Fe2CoNi5 in Cmmm by PET-OMat-S (machine-learned potential) -> formation energy from the elements -0.08 eV/atom
B2 RuAl in Pm-3m, Bi substituting for Ru, 1 in 16 by optB88-vdW -> near-Fermi-level density of states (DOS, window half-width ≈ 0.4 eV) 0.609 states/eV per atom
RbScTe2(11-20) surface in R-3m, No. 166, t_film = 4.3 Å by DFT-HSE06 -> mean nearest-neighbor separation 3.037 Å, separation of the film's two opposite outermost atomic planes 2.753 Å, minimum interatomic distance 2.802 Å
Br6Pb2Sn in R-3m, No. 166, neutral Pb_Br (site 2 of 3), 36-atom host supercell, chemical potentials taken from the elemental phases by PET-OMat-S (machine-learned potential) (remark: doubtful: it includes the strain energy of another functional's geometry) -> E_form 3.83 eV
ScPd5Al4 in P4/mmm, W substituting for Sc, 1 in 4 by OFR2 (remark: doubtful: it includes the strain energy of another functional's geometry) -> energy of substitution 2.95 eV
Rb2NiAs2 in Cmcm, (100) surface, 6.8 Å film by DFT-PBEsol -> conduction band minimum below the vacuum level 1.36 eV
Cl6MnRh in C2, No. 5, ultrathin sheet, 1-layer by r2SCAN+rVV10 -> mean nearest-neighbor separation 2.322 Å, thickness between the outermost atoms 2.822 Å, unit-cell edge length a 6.052 Å, cell parameter along the b axis 10.24 Å
LiO3Ru in R3c, No. 161 by MACE-MPA-0 (machine-learned potential) -> cell volume per atom 10.0 Å3/atom
Cd3Hg3SeTe5 in Cm by DFT-PBEsol -> formation energy from the elements -0.27 eV/atom
IrCo2Ni in P4/mmm by PET-OMat-S (machine-learned potential) -> C44 142.4 GPa, Poisson's ratio (Hill) 0.246
N2O6Zn in Pa-3, No. 205, Ge_N, 1 out of 8 by DFT-r2SCAN -> unit-cell edge length a 7.594 Å, average bond length at the dopant site (3 nearest neighbors) 1.688 Å, change in cell volume per atom 4.191 %
GeSi13 in R3, No. 146, neutral Cu_i, Si-rich environment, 28 atoms per supercell by optB88-vdW (remark: doubtful: it includes the strain energy of another functional's geometry) -> E_form 2.11 eV
Al3As3Ga3P2Sb in Cm, No. 8 by DFT (LDA) -> ΔH_mix relative to GaAlPAs (R3m) and GaAlSbAs (R3m) 0.260 meV/atom
B2Ca2Ru4SiSn3 in I4mm, No. 107 by BEEF-vdW (remark: doubtful: it includes the strain energy of another functional's geometry) -> ΔH_mix relative to CaRu2BSi2 (P4/mmm) and CaRu2BSn2 (P4/mmm) 7.643 meV/atom
Cd4HgSSe4 in Imm2, No. 44, neutral Se_i, 30-atom simulation cell by DFT-HSE06 -> calculated largest Eg near the Fermi energy 1.215 eV, calculated gap between the highest occupied and lowest unoccupied levels 1.215 eV
Ag3Mg in P6_3/mmc, No. 194 by DFT-PBEsol -> cell volume per atom 17.0 Å3/atom; vs experiment: Ag3Mg (Pm-3m): volume 17.34 Å³/atom (diffraction)
OSn2Ti6(0001) surface in P-3m1, No. 164, t_film = 18.9 Å by DFT-PBEsol -> electron work function 4.38 eV
Sc5BiTe4 in Immm, (010) surface, 8.8 Å film by DFT-r2SCAN -> E_surf 0.39 J m⁻²
Cd4Al6O12Te in I-43m, Hg substituting for Al, 1 in 12 by DFT-PBEsol -> energy of substitution 9.04 eV
ScNiC2 in P4/nmm, (100) surface, 8.3 Å film by DFT-HSE06 -> calculated band gap Eg 0.00 eV
double perovskite CoNbO6Sr2 in Fm-3m, No. 225, As_O, 1 out of 24 by DFT-r2SCAN -> unit-cell edge length a 8.044 Å, average bond length at the dopant site (2 nearest neighbors) 1.972 Å, change in cell volume per atom 11.24 %
Co4Fe6NiPt in P4mm, No. 99 by DFT-PBEsol -> C13 202.8 GPa, C33 254.7 GPa, C44 140.4 GPa, highest spin moment of any atom 2.894 μB, Poisson's ratio (Hill) 0.337
BiP3Y4 in Pm-3m, No. 221 by PET-OMat-S (machine-learned potential) -> compression modulus 71 GPa
Ca2Pd2Cu in Immm, neutral Pd vacancy, 30-atom cell, from the pure elements by DFT-r2SCAN -> E_form 1.91 eV
AuTi, (100)-oriented slab, ~14 Å thick by DFT-PBEsol -> electron work function 4.55 eV
Ta2MoGa in P4/mmm by PET-MAD-S 1.6 (machine-learned potential) -> cell volume per atom 16.5 Å3/atom
S4Se4TaW3 in Cm, No. 8, Sb_Se (site 4 of 4), 1 out of 8 by HSE06+D3(BJ) -> near-Fermi-level density of states (DOS, window half-width ≈ 0.4 eV) 0.164 states/eV per atom
Nb3Cr in Fm-3m, (110) surface, 9.0 Å film by r2SCAN+SOC -> electron work function 4.47 eV
Ag2SiTe3(010) surface in Imm2, No. 44, t_film = 12.9 Å by mBEEF -> calculated band gap Eg 0.00 eV
GeO6Pd2 in C2/m, No. 12, ultrathin sheet, 1-layer by r2SCAN+D3(BJ)-ATM -> conduction band minimum below the vacuum level 6.37 eV
Ba2Pt3PdZn4 in P-4m2, neutral Zn vacancy (site 2 of 3), 30-atom cell, from the pure elements by DFT-PBEsol -> E_form 1.45 eV
Ti4Pt4AlInSb2 in I-4 by DFT-r2SCAN -> cell volume per atom 19.3 Å3/atom